* W<sub>3</sub>TaNb<sub>8</sub> (C2/m): GGA-PBEsol V/N 17.0 Å³ per atom
* Hf<sub>2</sub>PbSrO<sub>6</sub> (Imm2), -1% uniaxial strain along [001]: MACE-MPA-0 (machine-learned potential) V/N 14.0 Å³ per atom
* ScYLi<sub>2</sub>Se<sub>2</sub>S<sub>2</sub> (P2/m): PET-OMat-S (machine-learned potential) V/N 20.7 Å³ per atom
* HfSi<sub>5</sub>C<sub>6</sub> (R3): GFN1-xTB (tight binding) V/N 12.0 Å³ per atom
* CsIO3 (R3m): DFT-LDA V/N 17.9 Å³ per atom [observed: volume 20.37 Å³/atom (296 K, diffraction)]
* PbRhIrTi (I-4m2): vdW-DF3-opt2 V/N 16.3 Å³ per atom
* Al<sub>3</sub>GaP<sub>3</sub>Sb (Cm), at 4 GPa: optB88-vdW V/N 21.8 Å³ per atom
* AlB5N6 (P3m1): GFN1-xTB (tight binding) V/N 6.8 Å³ per atom
* BiRhHf (F-43m): SevenNet-l3i5+D3(BJ) (machine-learned potential) V/N 21.5 Å³ per atom
* MgZnSSe (Pmm2), at 0.5 GPa: PET-MAD-S 1.6 (machine-learned potential) V/N 22.5 Å³ per atom
* GaMn<sub>2</sub>Ti (Fm-3m), -2.4% biaxial strain in the (001) plane: GGA-PBEsol V/N 12.3 Å³ per atom
* Sc<sub>2</sub>O<sub>2</sub>Se (P-3m1): SevenNet-l3i5 (machine-learned potential) V/N 14.8 Å³ per atom
* MnP-type PdSi (Pnma), -1.2% biaxial strain in the (100) plane: GGA-PBEsol V/N 14.4 Å³ per atom [observed: unstrained PdSi (Pnma): volume 14.65 Å³/atom (diffraction)]
* PrAgGa2Al (#119): GGA-PBEsol V/N 19.3 Å³ per atom
* MgRaPH (P3m1), +0.5% biaxial strain in the (0001) plane: PET-MAD-S 1.6+D3(BJ) (machine-learned potential) V/N 23.2 Å³ per atom
* SnCu<sub>2</sub>S<sub>3</sub> (Imm2), -1% biaxial strain in the (001) plane: HISS V/N 20.0 Å³ per atom [observed: unstrained SnCu2S3 (Cc): volume 20.06 Å³/atom (293 K, diffraction)]